Computed values

the W-Pt-In compound WPtIn4 [#22] was studied in r2SCAN+rVV10, where its atomic volume equals 19.2 Å3/atom. H4I3In2N [#35] was studied in rev-vdW-DF2, where its atomic volume equals 22.5 Å3/atom. AcInN2 (actinium indium nitride) [#194] was studied in r2SCAN meta-GGA, where its mass per unit volume equals 9.61 g/cm³, its signed distance to the hull of all other phases (positive above) equals 145 meV per atom and its atomization energy per atom equals 4.43 eV/atom. CsInS6Si2 [#140] was studied in r2SCAN+rVV10, where its atomic volume equals 30.2 Å3/atom. Within r2SCAN+rVV10, Na2LiGa3Te6 (sodium lithium gallium telluride) [#140] is found to have a net magnetic moment μ of 0.00 μ_B/atom. KCu6Se6 (potassium copper selenide) [#69] was studied in r2SCAN meta-GGA, where its mass per unit volume equals 4.71 g/cm³, its atomization energy per atom equals 3.36 eV/atom and its density of states at the Fermi level equals 0.55 per eV per atom. When BiISe (Pnma) is measured, the formation enthalpy is -103 kJ/mol, or -0.355 eV per atom (at 298 K, by electromotive force measurements). BiISe [#62] was studied in r2SCAN+rVV10, where its formation energy per atom equals -0.49 eV/atom. Within HSE06 hybrid DFT, Li4WO5 (lithium tungsten oxide) [#79] is found to have a formation energy per atom of -2.21 eV/atom. Within r2SCAN meta-GGA, RbLuF4 (rubidium lutetium fluoride) [#63] is found to have a net magnetic moment μ of 0.00 μ_B/atom. CdTlSb (cadmium thallium antimonide) [#194] was studied in r2SCAN+rVV10, where its formation energy per atom equals -0.04 eV/atom. In the lab, I2Pb (P-3m1) shows a volume of 41.79 Å³/atom (diffraction). 2H-I2Pb was studied in r2SCAN+rVV10, where its atomic volume equals 42.4 Å3/atom. Within r2SCAN meta-GGA, rock-salt AsSn is found to have a net magnetic moment μ of 0.00 μ_B/atom. Within r2SCAN+rVV10, α-Ga2O3 [R-3c] is found to have a net magnetic moment μ of 0.00 μ_B/atom. Within r2SCAN meta-GGA, Nd4Cu3As8 (neodymium copper arsenide) [#111] is found to have a mass per unit volume of 7.20 g/cm³, a signed distance to the hull of all other phases (positive above) of 44 meV per atom and a density of states at the Fermi level of 0.38 per eV per atom. Within G0W0 with spin-orbit coupling, HgReO4 (mercury rhenium oxide) [#14] is found to have a calculated E_gap of 4.54 eV. Within r2SCAN+rVV10, KScO2 (potassium scandium oxide) [#166] is found to have a net magnetic moment μ of 0.00 μ_B/atom.